Simulation summary

ZrHfO₄ (space group Pmmn), [100] axis strained uniaxially by -0.5% | DFT-LDA | elastic strain energy: 0.253 meV per atom | uniaxial normal stress (compression negative): -1.348 GPa
YIn₂ScN₄ (space group P3m1), biaxially strained by -1.5% in the (11-20) plane | r2SCAN meta-GGA | elastic strain energy: 3.424 meV per atom | mean in-plane stress σ∥ (positive = tensile): -2.058 GPa
Al₂O₃ (space group R-3) | CHGNet 0.3.0+D3(BJ) (machine-learned potential) | V/N: 9.0 Å³/atom [measured: Al2O3 (R-3c): volume 8.50 Å³/atom (diffraction)]
ScInN2 (space group R-3m) | r2SCAN meta-GGA | mh* (harmonic average over directions): 0.425 m₀
TaNbCr3Mn (space group R3m) | MACE-MPA-0 (machine-learned potential) | incompressibility: 217 GPa
ZrHfS₂Se₂, freestanding sheet, ε_biax = -0.75% in plane | DFT (PBE) | ionization energy: 5.81 eV
Hf₂BaCaO₆ (space group Amm2), at the lattice parameters of CaPbHf₂O₆ | DFT (PBE) | calculated minimum direct energy gap: 3.945 eV
Mo₂WTaSe₈ (space group Pmm2), biaxially strained by +3% in the (010) plane | DFT-LDA (remark: doubtful) | density of states within about 0.4 eV of the Fermi energy: 0.260 states/eV per atom
PbZrBa₂O₆ (space group Fm-3m) | HSE06@PBE | calculated minimum direct energy gap: 3.677 eV
Sb₄S₃Se₃, freestanding sheet, ε_biax = +2% in plane | DFT (PBE) (remark: doubtful) | ionization energy: 5.66 eV
Na₃SbSeS₃ (space group R3m), biaxially strained by -1.5% in the (0001) plane | DFT-LDA | mh* (harmonic average over directions): 0.867 m₀
SnGePCl, freestanding sheet | rev-vdW-DF2 | ionization energy: 5.93 eV
AlGa₂As₃ (space group Cm), -1.5% [100] uniaxial strain, lateral dimensions fixed | PW91 | me*: 0.04 m₀
LaLi₃ (space group Fm-3m) | vdW-DF-cx (remark: without LO-TO splitting) | maximum zone-center phonon frequency (no LO-TO splitting): 295 1/cm
AlGaO₃ (space group Cm) | DFT (PBEsol) | minimum first-shell distance around Ga: 1.823 angstrom | longest Ga–neighbour distance in the first coordination sphere: 2.048 angstrom
Mo₃NbS₈ (space group Pmm2), [001] axis strained uniaxially by +4.5% | DFT-LDA | density of states within about 0.4 eV of the Fermi energy: 0.233 states/eV per atom